| Crystal | Symmetry | lab value | Theory | Atomic volume [Å^3/atom] |
|---|---|---|---|---|
| Cu15La16NaSb32 | I-42m, #121 | - | r2SCAN meta-GGA | 25.4 |
| Sr2F5 | C2/m, #12 | - | r2SCAN meta-GGA | 16.6 |
| Ga15Ir24TiLa8 | Cmm2, #35 | - | r2SCAN meta-GGA | 17.7 |
| PdNbSi | Pnma, #62 | - | r2SCAN meta-GGA | 15.1 |
| Nb8CuLi23O32 | Cm, #8 | - | HSE06 hybrid DFT | 9.3 |
| palladium sulfite | P2_1/m, #11 | - | r²SCAN+rVV10 | 13.9 |
| OsCd3Hg8Te8S4 | Cm, #8 | - | HSEsol | 29.7 |
| HfSc3Si8 | Pmm2, #25 | - | r2SCAN meta-GGA | 16.6 |
| Al2Au3Sr3 | Cmcm, #63 | - | r2SCAN meta-GGA | 25.8 |
| Sc4GeN3 | P63/mmc | - | r2SCAN meta-GGA | 13.3 |
| MoTa4C4 | I4/m, #87 | - | r2SCAN meta-GGA | 11.9 |
| GaY2P | Cmcm, #63 | - | HSE06 hybrid DFT | 23.5 |
| Zn4Zr3Mg | Im-3m, #229 | - | r2SCAN meta-GGA | 18.2 |
| Ga2Se5 | C2/m, #12 | - | r²SCAN+rVV10 | 24.9 |
| Ba2PbSb2O8 | R-3m | - | r2SCAN meta-GGA | 17.1 |
| CaSr3Si2O8 | C2/c, #15 | - | r2SCAN meta-GGA | 14.0 |
| FeSi-type RuSi | P213 | - | HSE06 hybrid DFT | 12.8 |
| Ti3SbH | Pm-3m | - | r2SCAN meta-GGA | 14.3 |
| MoScO4 | Pbcn, #60 | - | PBE0 | 11.4 |
| MnSr2SbO6 | I4/m, #87 | - | r²SCAN+U | 12.5 |
| cubic Laves phase Ir2Y | - | volume = 17.75 Å³/atom (diffraction) | r²SCAN+rVV10 | 17.7 |
| α-molybdenum monoboride | - | volume = 10.23 Å³/atom (diffraction) | r2SCAN meta-GGA | 10.3 |
| wurtzite indium(III) antimonide | P6_3mc, #186 | InSb (F-43m): volume = 33.85 Å³/atom (diffraction) | r2SCAN meta-GGA | 35.2 |
| gallium trifluoride | R-3c, #167 | volume = 11.77 Å³/atom (293 K, diffraction) | r²SCAN+U | 11.5 |